First-principles data

[DFT (r2SCAN)] GdMg3 (Pm-3m): B_0 = 39 GPa
[DFT (r2SCAN)] KIn(SO4)2 (R-3): B_0 = 25 GPa
[DFT (r2SCAN)] BaAlF5 (P2_1): B_0 = 53 GPa
[DFT (r2SCAN)] BaCd2Sb2 (P-3m1): B_0 = 41 GPa
[r²SCAN+rVV10] Na2P3 (C2/m): B_0 = 23 GPa
[DFT (r2SCAN)] SrInGe (P63/mmc): B_0 = 42 GPa
[DFT (r2SCAN)] 1144-type CsSrFe4As4: B_0 = 44 GPa
[DFT (r2SCAN)] VMnBC (Cmcm): B_0 = 264 GPa
[DFT (PBE)] K2Na8O5 (I4/mmm): B_0 = 41 GPa
[r²SCAN+rVV10] HP-Bi2O3: B_0 = 52 GPa [measured: bulk modulus = 32.8 GPa (equation of state from high-pressure diffraction)]
[DFT (PBE)] CsCl-type ScAg: B_0 = 82 GPa
[DFT (r2SCAN)] rock-salt ScAs (Fm-3m): B_0 = 92 GPa